Crystal & Space group & Case & expt. & Theory & Remark & Result \\
\hline
Ti3Ag & Pm-3m & (111) surface, 9.3 Å film & - & PBEsol & - & density of states at the Fermi level 1.905 states/eV per atom \\
4H-germanium(0001) slab & P6$_{3}$/mmc & H-passivated thin film, t = 19.7 Å & - & HSE06 & - & ionization energy 4.6 eV \\
tetragonal TiNbRu$_{4}$Al$_{2}$ & P4/mmm & V$_{\mathrm{Al}}$ (q = 0) center (site 1 of 2), vs. pure elements, 32 atoms/cell & - & PBEsol & - & defect formation energy 5.2 eV \\
Zr2MoWO10 & Cm & - & - & MACE-MPA-0 (machine-learned potential) & - & volume 14 Å³/atom \\
KNa3Te2O6 & P-3 & - & - & MACE-MPA-0 (machine-learned potential) & doubtful: the cell and its end members may not have kept one structure & energy of mixing from K2TeO3 and Na2TeO3 in the P-3 structure 19.87 meV/atom \\
In3GaSe3S & Pm & sheet, 2 layers & - & PBE+D3(BJ) & - & ionization energy 5.7 eV \\
PtCu2 & Immm & Ni substituting for Pt, 20% Ni & - & r2SCAN & - & density of states within about 0.4 eV of the Fermi level 0.493 states/eV per atom \\
trigonal HfSSe & P3m1 & 2D form, 1L & - & PBE & doubtful & ionization energy 5.7 eV \\
α-lead monoxide & - & 2D form, 1L & bulk PbO (tetragonal alpha-PbO, P4/nmm): band gap 1.9 eV (optical measurement) & rev-vdW-DF2 & - & calculated band gap 2.5 eV \\
tetragonal RuNiAl$_{3}$(100) slab & I4mm & 6.1 Å thick film & - & r2SCAN & - & density of states within about 0.2 eV of the Fermi level 0.459 states/eV per atom \\
NiCu6 & - & (001) film, about 8 Å thick ({311} on the underlying cubic axes), with Ag for the outermost Cu & - & LDA & - & density of states within about 0.2 eV of the Fermi level 0.394 states/eV per atom \\
monoclinic ordered Sb$_{2}$S$_{0.5}$SeTe$_{1.5}$ & Cm & 2D form, 1L & - & r²SCAN+rVV10 & - & calculated smallest direct gap 1.022 eV \\
4H-tin(IV) sulfide & - & 2D form, 2 ML & - & PET-OMAD-S+D3(BJ) (machine-learned potential) & - & cleavage energy 0.5 J/m2 \\
rhombohedral CoZnAsBr & R3m & - & - & PBEsol & - & volume 20 Å³/atom \\
orthorhombic ordered Mg$_{0.5}$Zn$_{0.5}$CuO$_{2}$ & Pmmm & - & - & PBEsol & - & density 6.269 g/cm³; mean distance to the nearest neighbour 2.093 Å; lattice constant a 2.984 Å; lattice constant b 4.192 Å; lattice constant c 5.947 Å; mean distance from Mg to its 6 nearest neighbours 2.091 Å \\
cubic ordered Al$_{0.25}$In$_{0.75}$P & P$\bar{4}$3m & - & - & WC & - & volume 24 Å³/atom \\